First-principles data

DFT (r2SCAN) predicts that KTlRuF6 (F-43m) has a heat of formation of -2.3 eV/atom.
As measured, CO2 (I, Pa-3) has a bulk modulus of 6 GPa (high-pressure phase, zero-pressure value). r2SCAN+D3(BJ) gives CO2 (R-3m) a K0 of 9 GPa.
DFT-PBEsol gives Fe2CoMn3Ni2 (#160) (remark: doubtful) a mass per unit volume of 9.146 g cm⁻³, a mean nearest-neighbour distance of 2.415 Å, a lattice parameter along the a axis of 2.436 Å, a unit cell dimension c of 47.99 Å and an average distance from the Mn site to its 12 nearest neighbors of 2.431 Å.
Measurements on unstrained Na2O (Fm-3m) find a volume of 14.25 Å³/atom (diffraction). r2SCAN0 gives disodium oxide (Na2O) (#227) (-2% isotropic strain within the (111) plane) a volume of 40 Å³ per atom.
In the lab, AgInSe2 (I-42d) shows a band gap of 1.18 eV. rMGGAC gives chalcopyrite silver indium diselenide (remark: doubtful: the run may have ended in a false, metastable or unconverged electronic or spin state) a calculated band gap of 1.1 eV.
hybrid DFT (HSE06) predicts that GeIn4STe6 (#164) (-1% isotropic strain within the (0001) plane) has a calculated band gap of 0.0 eV.
DFT-PBEsol predicts that Na2TlPSe4 (#121) has a volume of 27 Å³ per atom.
DFT (LDA) predicts that an ultrathin sheet of ordered CdS0.5Se0.5 has a lowest zone-centre optic mode frequency (negative when imaginary) of 53.61 cm⁻¹.
DFT (r2SCAN) predicts that ordered Sc0.75Al0.25N (#10) (+0.75% isotropic strain within the (100) plane) has a volume of 11 Å³ per atom.
BEEF-vdW predicts that TaV2C2 (R-3m) (+1.6% biaxial strain in the (11-20) plane) has a near-Fermi-level density of states (DOS, window half-width ≈ 0.2 eV) of 0.575 states/eV per atom.
DFT (r2SCAN) gives chalcopyrite copper gallium disulfide (-3.6% isotropic strain within the (110) plane) an E_strain of 25.87 meV/atom and a ⟨σ∥⟩ (tension positive) of -6.236 GPa.
In the lab, Ar (fcc, Fm-3m) at ambient pressure shows a band gap of 14.2 eV. HSE06+D3 predicts that fcc argon (4.5 GPa) has a calculated Eg (direct) of 10.93 eV.
DFT (r2SCAN) gives LuGaB2O6 (R-3) (+1.5% biaxial strain in the (0001) plane) an effective mass of electrons of 0.57 m₀.
Measurements on unstrained Te (P3221) find a volume of 33.77 Å³/atom (diffraction). hybrid DFT (HSE06) predicts that tellurium (Te) (#152) (ε_[0001] = +1.2%, uniaxial) has a volume of 36 Å³ per atom.
PET-OMAD-S (machine-learned potential) gives Sc4PdAg3 (#123) (remark: without LO-TO splitting) a highest optical phonon frequency at Γ of 238 cm⁻¹.
DFT-PBEsol gives VPd5Te (#123) (ε_[001] = -0.75%, uniaxial) a near-Fermi-level density of states (DOS, window half-width ≈ 0.4 eV) of 0.902 states/eV per atom, a highest spin moment of any atom of 1.577 μ_B, an E_strain of 0.345 meV/atom and a uniaxial stress σ (positive in tension) of -0.699 GPa.